Computed values

At the PET-OMat-S (machine-learned potential) level, AuGaBi2 (space group P3m1) shows an energy of formation of 0.13 eV/atom.

At the GGA-PBEsol level, HfZr2SiO8 (space group I-4) (at 20 gigapascals) shows a hole mass (harmonic mean over directions) of 1.904 m_e.

As measured, unstrained SiO2 (P42/mnm) has an optical gap of 8.75 eV (single crystal, 290 K, optical absorption threshold). At the GW (G0W0 from PBE) level, β-cristobalite SiO2 (space group Fd-3m) (+2% (110) biaxial strain) shows a calculated smallest direct gap of 8.270 eV.

At the r²SCAN level, In3Al3N4As2 (space group P3m1) shows a volume of 16.8 Å³/atom.

At the GGA-PBE level, NiAu (space group C2/m) (-1% (100) biaxial strain) shows a density of states within about 0.2 eV of the Fermi level of 1.214 states/eV per atom, a spin polarisation near the Fermi level of -65.64 %, a largest spin moment on one atom of 0.487 μB, an energy relative to the unstrained cell of 2.617 meV/atom and a mean in-plane stress, positive in tension of -3.167 GPa.

At the PET-OMat-S (machine-learned potential) level, TlInClBr (space group P4mm) (uniaxial strain ∥ [001]: +1%) shows a volume of 31.9 Å³/atom.

At the GGA-PBEsol level, Cr2SeTe (space group P-6m2) shows a net moment of 1.72 μB/atom.

According to GGA-PBEsol, InGaAlN3 (space group P3m1) (uniaxial strain ∥ [11-20]: +2.4%) has a mean transverse strain of -0.635 %.